Calculated properties

MACE-MPA-0 (machine-learned potential) gives NbDyO<sub>4</sub> (P2/c) a ΔH<sub>f</sub> of -3.29 eV/atom.

DFT-PBEsol gives Al<sub>3</sub>GaSb<sub>2</sub>As<sub>2</sub> (Amm2) a ΔH<sub>f</sub> of -0.22 eV/atom.

DFT-PBEsol gives SrCsBr<sub>3</sub> (Pnma) a ΔH<sub>f</sub> of -2.17 eV/atom.

DFT (LDA) predicts that MnSiSb<sub>2</sub> (P3m1) has a ΔH<sub>f</sub> of 0.49 eV/atom.

SevenNet-0 (machine-learned potential) gives Zr<sub>2</sub>NbHf<sub>2</sub>N<sub>5</sub> (C2/m) a ΔH<sub>f</sub> of -1.62 eV/atom.

DFT-PBEsol gives BiNbAg<sub>4</sub>Na<sub>2</sub>Te<sub>8</sub> (Amm2) a ΔH<sub>f</sub> of -0.13 eV/atom.

rev-vdW-DF2 predicts that H<sub>5</sub>AsP<sub>2</sub>O<sub>10</sub> (P-1) has a ΔH<sub>f</sub> of -1.56 eV/atom.

PET-OMAD-S (machine-learned potential) gives AlGa<sub>2</sub>InSbAs<sub>3</sub> (Cm) a ΔH<sub>f</sub> of -0.25 eV/atom.

PBE+D3(BJ) predicts that a nanosheet of GeP (C2/m) (number of layers: 1) has a ΔH<sub>f</sub> of 0.08 eV/atom.

DFT (LDA) gives Rb<sub>2</sub>TeBr<sub>5</sub>Cl (I4mm) a ΔH<sub>f</sub> of -1.36 eV/atom.

DFT-PBEsol predicts that TaNbW2O8 (Cmm2) has a ΔH<sub>f</sub> of -2.33 eV/atom.

DFT-r2SCAN predicts that NbTaO<sub>5</sub> (P1) has a ΔH<sub>f</sub> of -2.93 eV/atom.

DFT-PBEsol predicts that Eu3Zn6As4P2 (C2/m) has a ΔH<sub>f</sub> of -0.71 eV/atom.

SevenNet-0+D3(BJ) (machine-learned potential) predicts that ZrOS (P213) has a ΔH<sub>f</sub> of -2.58 eV/atom.

PET-OMAD-S (machine-learned potential) gives Pd2Ga (Pnma) a ΔH<sub>f</sub> of -0.67 eV/atom. In the lab, Pd2Ga (Pnma) shows a formation enthalpy of -193.2 kJ/mol (powder, direct synthesis calorimetry).

DFT-r2SCAN predicts that ordered Ga<sub>0.5</sub>Al<sub>0.5</sub>P (P3m1) (remark: doubtful: it includes the strain energy of another functional's geometry) has a ΔH<sub>f</sub> of -0.62 eV/atom.